Simulation summary

Experimentally, AlH3 (R-3c) at ambient pressure has an optical gap of 3.72 eV (powder, UV-vis diffuse reflectance absorption edge). At the PBE0 level, AlH3 (space group R-3c) (at 10 GPa) shows a theoretical band gap of 4.87 eV.
Experiment gives Cd2CaP2 (P-3m1) a volume of 22.28 Å³/atom (diffraction). At the r2SCAN level, Cd2CaP2 (space group P-3m1, #164) shows a volume of 22.4 Å³/atom.
As measured, PbBr2 (Pnma) has a band gap of 4.23 eV (from exciton spectrum). At the RPBE level, PbBr2 (space group Fm-3m) shows a theoretical band gap of 2.75 eV.
At the PBEsol level, ordered Sc0.75In0.25N (space group Pm-3m, #221) shows a shear modulus (Hill average) of 139.8 GPa, a Young's modulus (Hill average) of 341.3 GPa, a highest zone-centre vibration of the computed cell of 531.8 cm⁻¹, an energy of mixing from ScN and InN in the Fm-3m structure of 57.38 meV/atom, a Poisson's ratio (Hill average) of 0.221 and a longitudinal speed of sound in a polycrystal of 8.436 km/s.
In the lab, Rh (Fm-3m) shows a = 3.803 Å (fcc, 298 K) and a density of 12500 kg/m³ (293 K). At the PBEsol level, Rh (space group Fm-3m, #225) shows a lattice constant a of 3.783 Å, a density of 12.63 g/cm³, a mean distance to the nearest neighbour of 2.675 Å and a mean distance from Rh to its 12 nearest neighbours of 2.675 Å.
At the LDA level, ordered Zn0.5Cd0.5S (space group P-4m2, #115) shows a bulk modulus of 76 GPa.
At the PBEsol level, B2NP (space group P-4m2, #115) (remark: doubtful: the gap is so narrow that the bands may be inverted) shows a hole mass (harmonic mean over directions) of 0.244 m_e.
According to r2SCAN, L1₁-ordered CuPt (at 20 gigapascals) has a mean Fermi velocity of 8.535 10⁵ m/s, a Drude plasma energy (mean over directions) of 7.592 eV, a Drude plasma energy (in the basal plane) of 8.486 eV, a Drude plasma energy (along c) of 5.375 eV, a resistivity times mean free path, ρλ (mean over directions) of 7.819 10⁻¹⁶ Ω m² and a resistivity times mean free path, ρλ (in the basal plane) of 6.367 10⁻¹⁶ Ω m².
As measured, unstrained CaFCl (P4/nmm) has a volume of 17.23 Å³/atom (diffraction). At the PBEsol level, rorisite (CaFCl) ((001) plane strained biaxially by -3%) shows a volume of 16.5 Å³/atom.
At the RPBE level, AuAg2Sb (space group P3m1) shows a formation energy of 0.11 eV/atom.
In experiments on CdS (greenockite, P63mc), the bulk modulus is 60.7 GPa (single crystal, 298 K, adiabatic, constant electric field). At the PBEsol level, CdS (space group P63mc, #186) shows a bulk modulus of 62 GPa.
At the MACE-MPA-0 (machine-learned potential) level, CuIr (space group P4/mmm, #123) shows a formation energy of 0.26 eV/atom.